Computed values

| crystal | symmetry | system | measured | method | remark | result |
|---|---|---|---|---|---|---|
| MoSSe | - | two-dimensional (2D) nanosheet, +2% in-plane biaxial strain | - | r2SCAN | - | mean NN distance 2.459 Å; thickness between the outermost atoms 3.296 Å; shortest Se–X distance (X in the first shell) 2.542 Å; distance from selenium to the furthest atom in its first coordination sphere 2.552 Å |
| orthorhombic Li2NiP2O7 | Imma | - | - | PBE | - | CBM effective mass 4.69 m0 |
| monoclinic AuAlCl4 | C2/m | under an applied pressure of 3 GPa | - | PBE+D3(BJ) | - | CBM effective mass 0.44 m0 |
| VSnS2Se2 | - | two-dimensional (2D) nanosheet | - | WC | doubtful | spin polarization near E_F 39.47 %; highest spin moment of any atom 0.715 Bohr magnetons |
| orthorhombic Ta3VO10 | Amm2 | - | - | PBEsol | without LO-TO splitting | top zone-centre optical mode 1015 cm⁻¹ |
| monoclinic MgZn7O8 | Pm | +0.8% (010) biaxial strain | - | PBE | - | lattice parameter along the a axis 7.828 Å; cell length b 3.266 Å; c-axis lattice parameter 7.828 Å; calculated density 5.075 g/cc; mean NN distance 2.003 Å; shortest O–X distance (X in the first shell) 1.983 Å |
| cubic PbO | Fm-3m | - | PbO (β (yellow)): formation enthalpy = -51.94 kcal/mol (298 K) | PBEsol | - | formation energy per atom -1.05 eV/atom |
| tetragonal Ga5P2As3 | I-4m2 | - | - | PBE | - | V/N 23.0 Å3/atom |
| orthorhombic TaSi | Cmmm | - | - | PBE | - | bulk modulus K 182 GPa |
| trigonal Cd3S2Se | P3m1 | +2% strain applied along the [0001] axis | - | PBEsol | - | V/N 26.1 Å3/atom |
| CdZn3S4 | P3m1 | +2.4% uniaxial strain along [1-100], other dimensions held | Cd0.25Zn0.75S (alloy, P63mc): band gap = 3.2 eV (film, optical absorption) | HSE06@PBE | - | calculated direct band gap 2.593 eV |
| elpasolite Cs2LiYCl6 | Fm-3m | +2% uniaxial strain along [110], other dimensions held | unstrained Cs2LiYCl6 (Fm-3m): band gap = 7.5 eV (estimate from optical spectroscopy) | HSE06 | - | calculated direct band gap 6.368 eV |